First-principles data

| compound | space group | case | method | volume [Å³ per atom] | experimental value |
|---|---|---|---|---|---|
| ordered PbGe0.5Sn0.5 | No. 156 | under an applied pressure of 1 GPa | LDA | 33.2 | - |
| Ba3O9TiZr2 | No. 123 | uniaxial strain ∥ [110]: +1% | r2SCAN | 14.3 | - |
| CuH2NaO2 | No. 5 | - | MACE-MPA-0+D3(BJ) (machine-learned potential) | 11.3 | - |
| GaInO3 | No. 155 | biaxially strained by -1.2% in the (0001) plane | RPBE | 12.0 | unstrained GaInO3 (P63/mmc): volume = 11.42 Å³/atom (diffraction) |